rev-vdW-DF2 predicts that a neutral Se-on-S antisite in monoclinic In3 S1 Se2 (space group C2/m) (36-atom cell, from the pure elements) (remark: doubtful: it includes the strain energy of another functional's geometry) has a formation energy of 0.35 eV.

HSE06 gives a neutral Lu monovacancy in cubic F3 Lu1 (space group Pm-3m) (32-atom cell) an average nearest-neighbor outward relaxation at the defect site of 0.071 Å and a max. displacement of host atoms of 1.320 Å.

PBEsol predicts that zircon-type EuCrO4 has an average volume per atom of 14.0 A^3/atom. In the lab, it shows a volume of 13.76 Å³/atom (diffraction).

r2SCAN predicts that the (10-10) surface of TiFeP (space group P-62m) (20.4 Å film) (remark: doubtful) has a work function Φ of 3.79 eV.

PET-OMat-S (machine-learned potential) predicts that the (110) surface plane of tetragonal Ir5 Ta1 W4 (space group P4/mmm) (7.8 Å film) has a γ_surf of 3.17 J/m2.

PBEsol predicts that the (11-20) surface plane of rhombohedral C1 Y3 (space group R-3m) (5.3 Å film) has a work function Φ of 2.98 eV.

HSE06 predicts that W substituting for Ir in B2 IrAl (1 in 16) (remark: doubtful: a missing or small moment may come from starting with too little spin, or none) has a ΔE_sub of 2.90 eV.

PBEsol+DMFT predicts that orthorhombic N2 S1 Ti2 (space group Cmc2_1) has a max. long-lived d moment (PM state) of 0.000 μ_B and a largest instantaneous d-shell moment m_inst of 1.339 μ_B.

r2SCAN gives a neutral Ag monovacancy in tetragonal Ag1 Al2 Ti1 (space group I-4m2) (36-atom cell) a D(E) averaged from about 0.4 eV below to about 0.4 eV above EF of 0.749 states/eV per atom.

r2SCAN predicts that monoclinic Fe1 Mn3 Ni5 Pt4 (space group Cm) (remark: not the ground state) has a net spin moment of 1.52 μB/atom.

HSE06 predicts that the (110) surface plane of orthorhombic Ba1 Hf1 Se3 (space group Cmcm) (10.0 Å film) has an ionization energy of 5.68 eV.

r2SCAN gives N substituting for S (site 2 of 3) in monoclinic Ce1 K1 S4 Si1 (space group P2_1/m) (6.25% N) a total magnetic moment per cell of 3 μ_B and a largest on-site spin moment of 0.949 μ_B.